Computed values

With vdW-DF2, we obtain for ScIn₃GaN₅(100) (Imm2, orthorhombic) (d_slab = 6.9 Å) (remark: doubtful: the cells may differ in a second way, such as a distortion that only some of them made, so their differences needn't come from the stated change) an ionization potential (IP) of 5.37 eV. Calculations on Na₃Tl₂Br₅(100) (C2/m, monoclinic) (d_slab = 12.6 Å) with rev-vdW-DF2 yield an ionization potential (IP) of 6.26 eV. With optPBE-vdW, we obtain for InAl₃P₃Sb(112̄0) (R3m, rhombohedral) (d_slab = 8.1 Å) an ionization potential (IP) of 5.35 eV. Calculations on NaAg₂TlSe₂(112̄0) (P3̄m1, trigonal) (d_slab = 11.1 Å) with r2SCAN meta-GGA yield an ionization potential (IP) of 4.75 eV. Calculations on Pb₅Sn₂S₇(001) (P1̄, triclinic) (d_slab = 9.2 Å) with r2SCAN meta-GGA yield an ionization potential (IP) of 4.79 eV. With rev-vdW-DF2, we obtain for a two-dimensional (2D) nanosheet of SnGeSSe (P2₁/m, monoclinic) (thickness of 2 layers) an ionization potential (IP) of 4.88 eV. Calculations on Cd₂Zn₃S₂Se₃(112̄0) (R3m, rhombohedral) (d_slab = 6.0 Å) with DFT-LDA yield an ionization potential (IP) of 5.87 eV. With HSE06 hybrid DFT, we obtain for ordered PbSe₀.₅Te₀.₅(101) (P4/nmm, tetragonal) (d_slab = 8.4 Å) an ionization potential (IP) of 4.69 eV. Calculations on ordered Si₀.₅Sn₀.₅(001) (P4₃22, tetragonal) (hydrogen-terminated film, 11.9 Å thick) with r2SCAN meta-GGA yield an ionization potential (IP) of 4.93 eV. With HSE06 hybrid DFT, we obtain for a two-dimensional (2D) nanosheet of PtS₂ (platinum(IV) sulfide) an ionization potential (IP) of 7.02 eV. With vdW-DF2, we obtain for ordered ZnS₀.₂Te₀.₈(100) (Imm2, orthorhombic) (d_slab = 6.3 Å) an ionization potential (IP) of 5.65 eV. With r2SCAN meta-GGA, we obtain for ZrMoO₄(110) (I4₁/amd, tetragonal) (d_slab = 5.3 Å) an ionization potential (IP) of 4.23 eV. With HSE06 hybrid DFT, we obtain for BaAu₂Si(110) (I4₁/amd, tetragonal) (d_slab = 3.8 Å) an ionization potential (IP) of 3.60 eV. With r²SCAN+rVV10, we obtain for zinc-blende cadmium selenide(110) (F4̄3m, cubic) (d_slab = 4.3 Å) an ionization potential (IP) of 5.99 eV. Experiment gives CdSe (phase not stated) an ionisation energy of 6.62 eV (single crystal, (110) face, 1x1 surface). Calculations on YTaN₂O(110) (Pnma, orthorhombic) (d_slab = 9.2 Å) with GGA-PBEsol yield an ionization potential (IP) of 5.37 eV. Calculations on a two-dimensional (2D) nanosheet of ordered GeS₀.₅Se₀.₅ (P2₁/c, monoclinic) (thickness of 2 layers) with HSE06 hybrid DFT yield an ionization potential (IP) of 5.13 eV. When GeS0.5Se0.5 (alloy, Pnma) is measured, the ionisation energy is 5.6 eV (XPS). Calculations on a (112̄0)-oriented slab of KBaBi (t ≈ 12 Å, outermost K atoms replaced with Rb) with HSE06 hybrid DFT yield an ionization potential (IP) of 2.40 eV. Calculations on the (100) surface of cotunnite PbCl2 (Pnma) (7.7 Å film) with r2SCAN meta-GGA yield an ionization potential (IP) of 6.84 eV. Calculations on Li₂SrSnSe₄(100) (I4̄2m, tetragonal) (d_slab = 3.5 Å) with r²SCAN+SOC yield an ionization potential (IP) of 6.10 eV. Calculations on NaLiTe(100) (P4/nmm, tetragonal) (d_slab = 9.0 Å) with sX-LDA yield an ionization potential (IP) of 4.97 eV. Calculations on a two-dimensional (2D) nanosheet of ZrTeS₄ (P2/m, monoclinic) (thickness of 4 layers) with HISS+SOC yield an ionization potential (IP) of 6.42 eV. Calculations on the (010) surface of ZrO2 (C2/m) (11.8 Å film) with HISS+SOC yield an ionization potential (IP) of 8.16 eV. Calculations on InGaTe₃(100) (C2, monoclinic) (d_slab = 19.1 Å) with HISS+SOC (remark: doubtful: the cell's symmetry or starting geometry may have kept it from a lower structure) yield an ionization potential (IP) of 5.64 eV. With r2SCAN meta-GGA, we obtain for NiAlNO(100) (P4/nmm, tetragonal) (d_slab = 3.5 Å) an ionization potential (IP) of 4.79 eV. With HSE06 hybrid DFT, we obtain for Ba₂Se₃(001) (P1̄, triclinic) (d_slab = 6.5 Å) an ionization potential (IP) of 4.41 eV. Calculations on the (11-20) surface of ScInS2 (R-3m) (3.7 Å film) with HSE06 hybrid DFT yield an ionization potential (IP) of 6.02 eV. Calculations on ordered PbS₀.₂₅Se₀.₇₅(010) (C2/m, monoclinic) (d_slab = 8.6 Å) with r2SCAN meta-GGA yield an ionization potential (IP) of 4.79 eV. With HSEsol, we obtain for CaRhBi(100) (Pnma, orthorhombic) (d_slab = 3.6 Å) (remark: doubtful: this k-mesh is coarse for a metal) an ionization potential (IP) of 3.76 eV. With GGA-PBEsol, we obtain for the (11-20) surface of KHoS2 (R-3m) (6.0 Å film) (remark: not the ground state) an ionization potential (IP) of 4.22 eV. Calculations on a two-dimensional (2D) nanosheet of In₂Ga₂S₃Se (Cm, monoclinic) (thickness of 2 layers) with rev-vdW-DF2 (remark: doubtful) yield an ionization potential (IP) of 6.22 eV. Calculations on a two-dimensional (2D) nanosheet of ReSTe (P1̄, triclinic) (thickness of 3 layers) with revTPSS yield an ionization potential (IP) of 5.00 eV. With GGA-PBEsol, we obtain for the (112̄0) face of Mg₃N₂ (magnesium nitride) (R3̄c, rhombohedral) (d_slab = 8.1 Å) an ionization potential (IP) of 2.98 eV.